{"formula": "γ-iron oxyhydroxide", "sg": "Cmc2_1, #36", "xc": "r2SCAN+U+rVV10", "largest atomic moment [μB]": 3.97, "magnetisation [T]": 0.00, "lead of parallel spins over the best other order [meV per magnetic atom]": -106, "expt.": "FeO(OH) (Pnma): ordered moment = 3.8 μB (powder, for Fe, quoted from Bocquet and Kennedy); FeO(OH) (α, goethite, Pnma): saturation magnetisation = 0.0025 T (298 K, approximate, weak ferromagnetism of antiferromagnet)"}
{"formula": "rhombohedral ZnInSbTe(01-18) slab", "sg": "R3m, #160", "xc": "r2SCAN+rVV10", "surface energy [J/m²]": 0.47}
{"formula": "Tl2ThTe3", "sg": "C2/m", "case": "(001) surface", "xc": "r2SCAN+rVV10", "ionization potential [eV]": 4.41}
{"formula": "orthorhombic PmCu(010) slab", "sg": "Cmcm, #63", "xc": "DFT (r2SCAN)", "work function [eV]": 2.78}
{"formula": "rhombohedral RbTbO2", "sg": "R-3m, #166", "xc": "derived from HSE06 under pressure (with r2SCAN+rVV10's cells and pressures)", "remark": "4f levels left out", "size of the slope of the HSE06 band gap with the logarithm of the volume [eV]": 0.85}
{"formula": "CaWO4", "sg": "I41/a", "xc": "hybrid DFT (HSE06)", "calculated band gap [eV]": 5.71}
{"formula": "monoclinic Nb2MoO6", "sg": "P2/c, #13", "xc": "r2SCAN+U", "bulk modulus [GPa]": 187}
{"formula": "TiSi2-type titanium digermanide", "xc": "DFT (r2SCAN)", "shear modulus [GPa]": 92, "Young's modulus [GPa]": 221}
{"formula": "L10 iron palladium", "xc": "r2SCAN+DMFT at 600 K with a fixed double counting", "magnetic ions' share of the states at the poorer edge of the gap by DMFT, taken as 0 if there is no gap or a wide band sets it [%]": 0.00, "mean lasting moment of the Fe atoms by DMFT [μB]": 2.71}
{"formula": "orthorhombic BaSF", "sg": "Cmce, #64", "xc": "the RPA on formation and cohesion (on r2SCAN's orbitals)", "formation energy by the RPA [eV per atom]": -2.91, "cohesive energy by the RPA [eV per atom]": 4.66}
{"formula": "hexagonal Ir6Sn5B2", "sg": "P-62m, #189", "xc": "DFT (r2SCAN)", "density [g/cm³]": 13.69, "energy above competing phases [meV/atom]": -3, "cohesive energy [eV/atom]": 5.80, "states at Fermi level [per eV per atom]": 0.19}
{"formula": "monoclinic C6F8(10-1) slab", "sg": "P2_1/c, #14", "xc": "r2SCAN+D4", "surface energy [J/m²]": 0.07}
{"formula": "monoclinic Zr2Mo2C3(201) slab", "sg": "C2/m, #12", "xc": "DFT (r2SCAN)", "work function [eV]": 3.78}
{"formula": "cubic Ta3Sn", "sg": "Pm-3n, #223", "xc": "DFT (r2SCAN)", "shear modulus [GPa]": 38, "Young's modulus [GPa]": 106}
{"formula": "hexagonal YRh5", "sg": "P6/mmm, #191", "xc": "DFT (r2SCAN)", "net magnetic moment [μB per atom]": 0.00}
{"formula": "cubic potassium germanide (KGe)", "sg": "P-43n, #218", "xc": "DFT (r2SCAN)", "net magnetic moment [μB per atom]": 0.00}